DFT results

Compound & Symmetry & Theory & Remark & Result & lab value \\
\hline
MnBe$_{4}$Al & P$\bar{6}$m2 & r²SCAN & - & max. atomic moment 2.51 μ_B; saturation magnetization 0.00 T; modulus of the electron spin polarization P(E$_{F}$) 0.00 %; energy gain of the FM state over the most stable alternative spin configuration -43 meV per magnetic atom & - \\
CrNi$_{2}$Ga$_{2}$ & P2/m & r²SCAN & the magnetic order is undecided & max. atomic moment 2.46 μ_B; saturation magnetization 0.06 T; modulus of the electron spin polarization P(E$_{F}$) 2 % & - \\
Mg$_{2}$Fe$_{2}$Se$_{5}$ & C2/m & r²SCAN & - & max. atomic moment 3.67 μ_B; saturation magnetization 0.00 T; energy gain of the FM state over the most stable alternative spin configuration -174 meV per magnetic atom & - \\
ZnNiSb$_{2}$S$_{5}$ & P3m1 & r2SCAN+rVV10 & - & max. atomic moment 1.05 μ_B; saturation magnetization 0.01 T; modulus of the electron spin polarization P(E$_{F}$) 2 %; energy gain of the FM state over the most stable alternative spin configuration -17 meV per magnetic atom & - \\
BaZrNbSe$_{5}$ & P$\bar{1}$ & r²SCAN & the magnetic order is undecided & max. atomic moment 0.50 μ_B; saturation magnetization 0.01 T; modulus of the electron spin polarization P(E$_{F}$) 31 %; energy gain of the FM state over the most stable alternative spin configuration 0.0 meV per magnetic atom & - \\
CrVF$_{8}$ & C2/m & r2SCAN+U+rVV10 & - & max. atomic moment 2.37 μ_B; saturation magnetization 0.00 T; energy gain of the FM state over the most stable alternative spin configuration -11 meV per magnetic atom & - \\
CrMoO$_{4}$ & I4$_{1}$md & HSE & - & max. atomic moment 2.46 μ_B; saturation magnetization 0.74 T; energy gain of the FM state over the most stable alternative spin configuration 3 meV per magnetic atom & - \\
MoMn$_{2}$C$_{2}$ & Cmcm & r²SCAN & - & max. atomic moment 2.79 μ_B; saturation magnetization 1.27 T; modulus of the electron spin polarization P(E$_{F}$) 17 %; energy gain of the FM state over the most stable alternative spin configuration 7 meV per magnetic atom & - \\
Sn$_{7}$NbS$_{12}$ & Pm & r²SCAN & the magnetic order is undecided & max. atomic moment 0.59 μ_B; saturation magnetization 0.02 T; modulus of the electron spin polarization P(E$_{F}$) 100 %; energy gain of the FM state over the most stable alternative spin configuration 0.0 meV per magnetic atom & - \\
TaMnFe2OsGe & Cmc21 & r2SCAN+rVV10 & - & max. atomic moment 3.75 μ_B; saturation magnetization 1.16 T; modulus of the electron spin polarization P(E$_{F}$) 13 %; energy gain of the FM state over the most stable alternative spin configuration 57 meV per magnetic atom & - \\
SrFe$_{2}$O$_{5}$ & C2/c & r2SCAN+U & - & max. atomic moment 3.24 μ_B; saturation magnetization 0.00 T; energy gain of the FM state over the most stable alternative spin configuration -16 meV per magnetic atom & - \\
Mn$_{3}$Fe$_{2}$SiC & Fd$\bar{3}$m & r²SCAN & - & max. atomic moment 2.72 μ_B; saturation magnetization 0.00 T; modulus of the electron spin polarization P(E$_{F}$) 0.00 %; energy gain of the FM state over the most stable alternative spin configuration -26 meV per magnetic atom & - \\
Er$_{2}$MnAl$_{3}$ & R$\bar{3}$m & r²SCAN & 4f moments left out & max. atomic moment 3.64 μ_B; saturation magnetization 0.35 T; modulus of the electron spin polarization P(E$_{F}$) 31 %; energy gain of the FM state over the most stable alternative spin configuration 6 meV per magnetic atom & - \\
ZrMnAu$_{2}$ & P4/nmm & r²SCAN & - & max. atomic moment 4.07 μ_B; saturation magnetization 0.00 T; modulus of the electron spin polarization P(E$_{F}$) 0.00 %; energy gain of the FM state over the most stable alternative spin configuration -280 meV per magnetic atom & - \\
Ti$_{5}$MnSb$_{3}$ & P6$_{3}$/mcm & r²SCAN & - & max. atomic moment 3.02 μ_B; saturation magnetization 0.08 T; modulus of the electron spin polarization P(E$_{F}$) 13 %; energy gain of the FM state over the most stable alternative spin configuration 11 meV per magnetic atom & - \\
MnCoGa$_{2}$ & P4/mmm & r²SCAN & - & max. atomic moment 3.38 μ_B; saturation magnetization 0.00 T; modulus of the electron spin polarization P(E$_{F}$) 0.00 %; energy gain of the FM state over the most stable alternative spin configuration -119 meV per magnetic atom & MnCoGa2 (Fm-3m): saturation moment per atom 0.335 μB (5 K, magnetometry) \\
Cu$_{8}$ZnBe$_{3}$O$_{16}$ & P$\bar{4}$m2 & r²SCAN & the magnetic order is undecided & max. atomic moment 1.03 μ_B; saturation magnetization 0.74 T; energy gain of the FM state over the most stable alternative spin configuration 1 meV per magnetic atom & - \\
CuVF$_{3}$ & P4mm & r2SCAN+U & - & max. atomic moment 1.76 μ_B; saturation magnetization 0.00 T; modulus of the electron spin polarization P(E$_{F}$) 0.00 %; energy gain of the FM state over the most stable alternative spin configuration -38 meV per magnetic atom & - \\
Ba$_{3}$V$_{4}$Ag$_{3}$ & C2/m & r²SCAN & - & max. atomic moment 1.57 μ_B; saturation magnetization 0.03 T; modulus of the electron spin polarization P(E$_{F}$) 4 % & - \\
Au$_{2}$(O$_{2}$)F$_{6}$ & P$\bar{1}$ & r2SCAN+rVV10 & - & max. atomic moment 0.56 μ_B; saturation magnetization 0.00 T & - \\
Fe24AsSe3S20 & Cmm2 & r²SCAN & - & max. atomic moment 2.98 μ_B; saturation magnetization 0.00 T; modulus of the electron spin polarization P(E$_{F}$) 0.00 % & - \\
KCu$_{2}$Cl$_{4}$F & P$\bar{1}$ & r²SCAN & - & max. atomic moment 0.68 μ_B; saturation magnetization 0.00 T; energy gain of the FM state over the most stable alternative spin configuration -10 meV per magnetic atom & - \\
Ge$_{2}$NbO$_{6}$ & R$\bar{3}$m & r²SCAN & the magnetic order is undecided & max. atomic moment 0.18 μ_B; saturation magnetization 0.05 T; modulus of the electron spin polarization P(E$_{F}$) 21 %; energy gain of the FM state over the most stable alternative spin configuration 1 meV per magnetic atom & - \\
SnVO$_{2}$ & P$\bar{3}$ & r2SCAN+U+rVV10 & the magnetic order is undecided & max. atomic moment 1.53 μ_B; saturation magnetization 0.33 T; modulus of the electron spin polarization P(E$_{F}$) 66 %; energy gain of the FM state over the most stable alternative spin configuration 0.0 meV per magnetic atom & - \\